We ran DFT-LDA on OsSbS (P21/c) (+4.5% uniaxial strain along [100], other dimensions held) and found that its theoretical band gap is 0.9 eV. When unstrained OsSbS (P21/c) is measured, the band gap is 1.2 eV (powder, 300 K, handbook value).
We ran DFT-LDA on LiBiSCl₂ (Cmcm) (remark: doubtful: it includes the strain energy of another functional's geometry) and found that its formation energy is -1.3 eV per atom.
When InGa₂N₃ (P3m1) ([1-100] axis strained uniaxially by +2.4%) is calculated with GFN1-xTB (tight binding), the volume is 14 Å³ per atom.
We ran r²SCAN on C11b tungsten silicide ((001) biaxial strain, ε = -3.6%) (remark: doubtful: differences from other cells or methods may come from unequal k-meshes, smearings or other settings) and found that its lowest optical phonon at the zone centre (negative if imaginary) is 309.9 cm⁻¹.
We ran r²SCAN on cubic cadmium(II) telluride ([110] axis strained uniaxially by +1.2%) and found that its hole mass (harmonic mean over directions) is 0.212 m_e, its energy relative to the unstrained cell is 0.542 meV/atom and its uniaxial stress, positive in tension is 0.471 GPa. Measurements on unstrained CdTe (F-43m) find a hole mass of 0.72 m_e.
When AgInO₂ (silver indium oxide) (P4/mmm) is calculated with SCAN, the density of states within about 0.2 eV of the Fermi level is 0.213 states/eV per atom and the mean Fermi velocity is 8.555 10⁵ m/s.
We ran r²SCAN on HfTaAlC (P-3m1) (P-3m1 ordering, 0% unlike pairs) and found that its volume is 15 Å³ per atom.
When wurtzite zinc(II) selenide (under uniaxial strain of +1% in the [0001] direction, other dimensions fixed) is calculated with HSE06@PBE, the theoretical band gap is 2.3 eV. In experiments on unstrained ZnSe (wurtzite, P63mc), the band gap is 2.79 eV (0 K).
We ran r²SCAN on Bi₂RuFeO₆ (R3) ([0001] axis strained uniaxially by +1.6%) and found that its density of states within about 0.2 eV of the Fermi level is 0.593 states/eV per atom, its spin polarisation near the Fermi level is 11.58 % and its largest spin moment on one atom is 3.933 μB.
We ran revTPSS on VTaO₄ (I4₁md) and found that its largest spin moment on one atom is 1.751 μB.
When CuAl (Pm-3m) is calculated with GGA-PBE, the volume is 13 Å³ per atom. Experiment gives CuAl (C2/m) a volume of 14.03 Å³/atom (diffraction).
When TiIr₂Al (P4/mmm) is calculated with r²SCAN, the bulk modulus is 248 GPa.
We ran GGA-PBE on Al₃Ga₃As₄P₂ (Cm) and found that its mean electron effective mass is 0.10 electron masses.
When Ti₂W₅ (Fmmm) (under uniaxial strain of +2% in the [100] direction, other dimensions fixed) is calculated with BLYP, the theoretical band gap is 0.0 eV.
We ran r2SCAN+rVV10 on AuScTe₂ (P-3m1) and found that its volume is 26 Å³ per atom.
When CoPt (P6₃/mmc) (treated as non-magnetic) is calculated with GGA-PBEsol, the lattice constant a is 2.660 Å, the lattice constant c is 8.301 Å, the density is 16.59 g/cm³ and the mean distance to the nearest neighbour is 2.582 Å. Experiment gives CoPt (P4/mmm) a density of 15.5 g/cm³.
When rock-salt tin(II) selenide is calculated with DFT-LDA (remark: doubtful: it includes the strain energy of another functional's geometry), the formation energy is -0.4 eV per atom. Measurements on SnSe (Pnma) find a formation enthalpy of -88.7 kJ/mol (298.15 K).
When Cs₃Ca₂Cl₇ (I4/mmm) (in the Rb₃Ca₂Cl₇ lattice) is calculated with GGA-PBEsol, the theoretical band gap is 5.3 eV.
We ran GGA-PBEsol on HfGeSi₂O₈ (Pmmm) and found that its formation energy is -2.6 eV per atom.
We ran GGA-PBEsol on K2TaNbO6 (Amm2) (-0.75% biaxial strain in the (001) plane) and found that its longest distance from Nb to its first shell of neighbours is 2.153 Å and its strain normal to the (001) plane is 0.698 %.
We ran r²SCAN on CoAuInBi (Pmn2₁) and found that its theoretical band gap is 0.0 eV.
We ran GGA-PBEsol on HfAl (P4/mmm) and found that its elastic constant C13 is 88.02 GPa, its elastic constant C33 is 166.1 GPa, its elastic constant C44 is 105.5 GPa, its Poisson's ratio (Hill average) is 0.266, its longitudinal speed of sound in a polycrystal is 4.696 km/s and its transverse speed of sound in a polycrystal is 2.653 km/s.
We ran DFT-LDA on CdHgSe₂ (P-4m2) and found that its bulk modulus is 58 GPa.
When HfZr2NbN4 (Cmmm) is calculated with PET-OMAD-S (machine-learned potential), the formation energy is -1.8 eV per atom.
We ran GGA-PBE on Ga₅Sc₃N₈ (P3m1) and found that its theoretical band gap is 1.9 eV.
We ran HSE on GeSi3 (R3m) (-3% biaxial strain in the (0001) plane) and found that its theoretical band gap is 0.8 eV.
When rock-salt AgBr (Fm-3m) is calculated with r²SCAN, the lattice constant a is 5.783 Å, the density is 6.447 g/cm³, the mean distance to the nearest neighbour is 2.892 Å, the shortest distance from Ag to its first shell of neighbours is 2.892 Å and the longest distance from Ag to its first shell of neighbours is 2.892 Å. In experiments on it, a = 5.755 Å (rock salt, 298 K) and the density is 6.47 g/cm³ (face centered cubic).
We ran GGA-PBE on MnCo₂Pt (Pmm2) and found that its net magnetic moment is 1.7 μB per atom.
We ran GGA-PBEsol on half-Heusler GdPtSb and found that its density is 11.10 g/cm³, its mean distance to the nearest neighbour is 2.845 Å, its lattice constant a is 6.570 Å and its mean distance from the Gd site to its 4 nearest neighbours is 2.845 Å.
When AgCrS₂ (silver chromium disulfide) (C2/m) ((001) biaxial strain, ε = -1.2%) is calculated with GGA-PBEsol, the lattice constant a is 14.59 Å, the lattice constant b is 3.393 Å, the lattice constant c is 5.790 Å, the density is 5.221 g/cm³, the mean distance to the nearest neighbour is 2.330 Å and the shortest distance from S to its first shell of neighbours is 2.327 Å.
We ran MACE-MPA-0 (machine-learned potential) on CrTiZrN3 (P3m1) and found that its volume is 10 Å³ per atom.
We ran HSE06@PBE on Na₂Zn₂O₃ (P2₁/c) (biaxially strained by -3.6% in the (100) plane, cell otherwise fixed) and found that its theoretical band gap is 3.0 eV.